DFT results

LaBiO2Cl2 in P4mm by SCAN => V/N 19.1 Å^3/atom
scheelite-type CaMoO4 in I41/a by LDA => V/N 12.1 Å^3/atom [experiment: volume 12.98 Å³/atom (diffraction)]